Q: What does GGA-PBEsol give for Sr6RhGa2 (P-62m)?
A: The formation energy is -0.2 eV/atom.

Q: What does HSE give for the (100) surface plane of ordered InAs0.2Sb0.8 (I-4, no. 82) (20.3 Å thick)?
A: The calculated smallest direct gap is 0.912 eV.

Task: estimate the vdW-DF2 result for Ir substituting for Ti in LN-type zinc metatitanate (1 out of 8) (remark: doubtful: it includes the strain energy of another functional's geometry).
Answer: substitution energy 8.0 eV

Task: estimate the SCAN+rVV10 result for Y3PdCu2 (P4/mmm).
Answer: density of states within about 0.2 eV of the Fermi level 0.675 states/eV per atom

Task: estimate the HSE result for Sn substituting for Ga (site 3 of 4) in InGa4P4As (Cm, no. 8) (1 out of 12).
Answer: calculated widest gap near the Fermi level 1.747 eV and calculated gap between filled and empty levels 0.000 eV

Task: estimate the DFT-LDA result for the (100) surface plane of trinickel aluminide (Ni3Al) (Pmmn, no. 59) (8.1 Å thick).
Answer: density of states within about 0.2 eV of the Fermi level 1.348 states/eV per atom

Experimentally, Ca3SiO (Imma) has a band gap of 0.87 eV (powder, diffuse reflectance).
Q: What does M06-SX give for Ca3SiO (Imma)?
A: The calculated band gap is 0.7 eV.

Task: estimate the r²SCAN result for Hf2Bi3Sb3 (Cm).
Answer: density 10.59 g/cm³, mean distance to the nearest neighbour 2.997 Å, lattice constant a 10.63 Å, lattice constant b 4.060 Å, lattice constant c 9.807 Å and β of the conventional cell 90.37 °